With hybrid DFT (HSE06), we obtain for Sc$_{5}$RuPd$_{4}$ (P4/mmm) a formation energy of -1.03 eV/atom.
With GFN1-xTB (tight binding), we obtain for NiSi2 (Fm-3m) a volume of 15.0 Å³/atom. As measured, it has a volume of 13.17 Å³/atom (diffraction).
With DFT (LDA), we obtain for SiSe$_{2}$ (Fd$\bar{3}$m) a theoretical band gap of 0.00 eV. When SiSe2 (phase not stated) is measured, the band gap is 2.4 eV.
With TASK, we obtain for Pb4CaO5 (I4/m) a theoretical smallest direct gap of 1.706 eV.
With MACE-MPA-0 (machine-learned potential), we obtain for YbHg$_{2}$P$_{2}$ (P$\bar{3}$m1) a shear modulus (Hill average) of 30.18 GPa, a Young's modulus (Hill average) of 78.45 GPa, an elastic constant C11 of 122.2 GPa, an elastic constant C12 of 55.10 GPa, an elastic constant C13 of 33.94 GPa and an elastic constant C33 of 103.6 GPa.
With PET-OMAD-S+D3(BJ) (machine-learned potential), we obtain for In$_{5}$GaSe$_{6}$ (Cm) a formation energy of -0.44 eV/atom.
Calculations on Mg$_{2}$PbHg$_{2}$Te$_{5}$ (R3m) with vdW-DF-C09 yield a hole mass (harmonic mean over directions) of 0.144 m_e.
Calculations on ScSeF (C2/m) (on the lattice of InSeF) with rev-vdW-DF2 yield a shear modulus (Hill average) of 10.32 GPa, a Young's modulus (Hill average) of 25.84 GPa and a Poisson's ratio (Hill average) of 0.252.
With hybrid DFT (HSE06), we obtain for FeTaNbO6 (Cm) (spins parallel) a net magnetic moment of 0.44 μB/atom.
With SevenNet-0 (machine-learned potential), we obtain for IrCuAl2 (Cmme) a volume of 13.7 Å³/atom.
Calculations on Al$_{2}$BAs$_{3}$ (Imm2) (strained +0.75% in shear between [001] and [100]) with DFT-PBEsol yield a mean distance to the nearest neighbour of 2.213 Å, a shortest distance from As to its first shell of neighbours of 2.082 Å and a longest distance from As to its first shell of neighbours of 2.464 Å.
With DFT-PBEsol, we obtain for Au2Cu2SnBi (Cmcm) a volume of 18.7 Å³/atom.